Calculated properties

Measurements on MgF2 (P42/mnm) find a volume of 10.88 Å³/atom (diffraction).
Task: estimate the r2SCAN result for magnesium fluoride (space group I4₁/amd, no. 141).
Answer: volume 12.0 Å³/atom